Computed values

* HfTe2 (hafnium ditelluride), neutral Hf monovacancy in a sheet, 36-atom simulation cell, Te-rich chemical potentials: GGA-PBE (remark: doubtful: it includes the strain energy of another functional's geometry) E_f 1.7 eV
* TiCrTa2O8 in Imm2: GGA-PBEsol E_form -2.7 eV atom⁻¹
* NiSi (nickel monosilicide), (001) thin film, ~11 Å thick: optB86b-vdW D(E) averaged from about 0.2 eV below to about 0.2 eV above E_F 0.378 states/eV per atom
* tetragonal KFe2As2 in I4/mmm, neutral As monovacancy, supercell size: 25 atoms: LDA mean outward relaxation of the nearest neighbours around the defect -0.160 Å, maximum host-atom displacement 0.184 Å
* monoclinic ordered Sc0.6In0.4N in C2/m, neutral In-on-Sc antisite (site 2 of 2), supercell size: 30 atoms: GGA-PBEsol mean outward relaxation of the nearest neighbours around the defect 0.044 Å, maximum host-atom displacement 0.055 Å
* rhombohedral ordered MgSn0.5Ge0.5O3 in R3, neutral O monovacancy (site 2 of 2), supercell size: 40 atoms: GGA-PBEsol mean outward relaxation of the nearest neighbours around the defect 0.024 Å, maximum host-atom displacement 0.152 Å
* hexagonal ZrCl3 (zirconium trichloride) in P63/mcm, neutral interstitial O, 24-atom simulation cell, Zr-rich chemical potentials: PBE+D3(BJ) E_f -2.9 eV
* hexagonal AlB2 (aluminum diboride) in P6/mmm, Pb at the Al position, 1 out of 18: GGA-PBEsol length of lattice vector a 3.013 Å, unit-cell edge length c 3.356 Å, mean dopant–neighbour distance over the 12 closest atoms 2.559 Å, change in average atomic volume 3.914 %
* cubic CuIn5Se8 in F-43m, neutral Cu-on-In antisite (4-fold site), 28-atom host supercell, chemical potentials taken from the elemental phases: r²SCAN E_f 2.1 eV
* hexagonal Na3Sb in P63/mmc: BLYP+D3(BJ) calculated width of the largest electronic gap close to E_F 0.594 eV, calculated energy of the lowest unoccupied state relative to the highest occupied state 0.594 eV; vs experiment: band gap = 1.1 eV (hexagonal, n-type photocathode)
* trigonal AgCoNiAl3 in P3m1, (11-20) surface, 6.3 Å slab: GGA-PBE specific surface energy 1.3 J/m²
* rhombohedral PbCdTe2 in R-3m: GGA-PBE D(E) averaged from about 0.4 eV below to about 0.4 eV above E_F 0.147 states/eV per atom, arithmetic mean of the Voigt and Reuss shear moduli 18.83 GPa, E_Hill 49.40 GPa, stiffness matrix element C11 67.54 GPa, stiffness matrix element C12 31.13 GPa, stiffness matrix element C13 32.91 GPa
* Cd3Zn3S4Se2 in P3m1, Bi substituting for Cd (site 2 of 3), 1 in 9: GGA-PBEsol (remark: doubtful: the moment doesn't fit the electron count, so bands are partly filled on this k-mesh) total spin moment m_s of the cell 0.778 Bohr magnetons, maximum local spin moment 0.163 Bohr magnetons
* Cu2FeGeS4 in I-42m: GGA-PBEsol length of lattice vector a 5.257 Å, unit-cell edge length c 10.41 Å; vs experiment: a = 5.335 Å (tetragonal)
* PtGe2 (platinum digermanide), (100) thin film, thickness ~12 Å, Pb replacing the outermost Ge atoms: r²SCAN work function 4.2 eV
* tetragonal Ga2AlP3 in I-4m2, (100) surface, 3.9 Å slab: GGA-PBEsol electron affinity χ 3.8 eV
* CdSe (cadmium selenide), (10-10) thin film, thickness ~11 Å, Te replacing the outermost Se atoms: LDA electron affinity χ 4.5 eV
* In4Ga2PAs5 in P3m1, S substituting for As (site 2 of 5), 1 in 15: GGA-PBEsol substitution energy E_sub -0.2 eV
* θ-Al2O3 in C2/m, (100) surface, 5.8 Å film: MS2 (remark: doubtful: it includes the strain energy of another functional's geometry) specific surface energy 0.7 J/m²; vs experiment: Al2O3 (phase not stated): mean surface energy = 0.905 J/m² (polycrystal)
* orthorhombic Mn3ZnCo2Ga2N2 in Fmmm: PET-OMat-S (machine-learned potential) (remark: doubtful: the cell and its end members may not have kept one structure) energy relative to the composition-weighted average of Mn2CoGaN and Zn2CoGaN in their P4/mmm forms 23.66 meV atom⁻¹
* orthorhombic Rb2Cu2Ti2P3N in Fmm2: GGA-PBEsol average distance between P and its 4 nearest neighbours 2.356 Å
* ZrSnSe4 in P2/m: GGA-PBEsol (remark: doubtful: it includes the strain energy of another functional's geometry) E_form -0.8 eV atom⁻¹
* Ti3NbN4 in Cmmm, C substituting for N (next to 1 Nb and 5 Ti), 25% C: WC D(E) averaged from about 0.4 eV below to about 0.4 eV above E_F 0.370 states/eV per atom
* trigonal SnO2 (tin dioxide) in P3221, (0001) surface, 8.3 Å slab: GGA-PBEsol specific surface energy 0.5 J/m²
* cubic Zn4TeO3 in P-43m: GGA-PBE calculated energy band gap 0.0 eV
* HfZrSi2 in P21/m: WC (remark: doubtful: it includes the strain energy of another functional's geometry) E_form -1.0 eV atom⁻¹
* trigonal ordered W0.5Mo0.5Al5 in P312, neutral Al monovacancy (site 3 of 5), supercell size: 36 atoms: GGA-PBE (remark: doubtful: the average over energy may be far from the value at the Fermi level itself, and can even change the other way) D(E) averaged from about 0.4 eV below to about 0.4 eV above E_F 0.273 states/eV per atom
* Be2YNbSi2 in P-3m1, neutral Be-on-Si antisite, 24-atom cell, from the pure elements: GGA-PBE E_f 1.1 eV
* Sr3Ca4 in Cm: GGA-PBEsol calculated energy band gap 0.0 eV
* NaNbO3 (sodium niobate), (10-11) thin film, ~9 Å thick: HSE06@PBE calculated energy band gap 5.7 eV
* orthorhombic BiSeI (bismuth selenoiodide) in Pnma: AM05 (remark: doubtful: it relaxed to a cell whose proportions differ from the given one's by over 8%) E_form -0.5 eV atom⁻¹; vs experiment: formation enthalpy = -102.7 kJ/mol (powder, 298 K, EMF of concentration cells)
* Nb2AsP in P1, Hf substituting for Nb (site 2 of 4), 1 in 12: GGA-PBEsol substitution energy E_sub -0.2 eV